Computed values

Formula & Symmetry & Functional & Remark & Result & measured \\
\hline
monoclinic CsTaI₆ & C2/c & HSE06 hybrid DFT & - & calculated direct band gap 1.64 eV & - \\
monoclinic CaAl₂SiO₆ & C2 & r2SCAN meta-GGA & - & compression modulus 150 GPa & - \\
hexagonal Mg₂In & P6̄2m & r2SCAN meta-GGA & - & theoretical density 4.00 g/cm^3; E_compound − E_competing phases -7 meV atom⁻¹; cohesive energy of the solid 2.07 eV per atom; DOS at the Fermi level 0.32 per eV per atom & - \\
monoclinic Cs₂Cu₃ZrF₁₂ & P2₁/m & r2SCAN meta-GGA & the magnetic order is undecided & maximum local magnetic moment 0.76 μ_B; volume magnetization μ_0M 0.04 T; energetic preference for ferromagnetism over the lowest-lying alternative ordering -30 meV per magnetic atom & - \\
orthorhombic ordered Cs₀.₈Rb₀.₂Br & Immm & HSEsol & - & average volume per atom 45.4 Å³ per atom & - \\
hexagonal KLiMoO₄ & P6₃ & HSE06 hybrid DFT & - & calculated band gap 6.01 eV & - \\
tetragonal Mn₂ZnGa & P4/mmm & GGA-PBE & - & theoretical density 7.60 g/cm^3; E_compound − E_competing phases 28 meV atom⁻¹; cohesive energy of the solid 2.93 eV per atom; DOS at the Fermi level 0.55 per eV per atom & - \\
cubic Tl₃TaS₄ & I4̄3m & HSEsol & - & calculated band gap 3.14 eV & band gap = 2.7 eV (optical absorption edge) \\
triclinic NaMn₂SbTe & P1 & r2SCAN+rVV10 & - & maximum local magnetic moment 4.14 μ_B; volume magnetization μ_0M 0.00 T; energetic preference for ferromagnetism over the lowest-lying alternative ordering -358 meV per magnetic atom & - \\
orthorhombic NaScSe₂ & Cmmm & r2SCAN meta-GGA & - & formation energy from the elements -1.81 eV per atom & - \\
orthorhombic Li₄SiO₄ & Cmcm & r2SCAN meta-GGA & - & negative of the reaction energy for O₂ uptake 0.00 eV per molecule; negative of the reaction energy for CO₂ uptake 1.73 eV per molecule; O₂ mass uptake (step 1) 0.0 %; CO₂ mass uptake (step 1) 36.7 % & - \\
CuCd2(PO4)2 & P-1 & GGA-PBE & - & theoretical density 4.60 g/cm^3; E_compound − E_competing phases -15 meV atom⁻¹; cohesive energy of the solid 4.55 eV per atom & - \\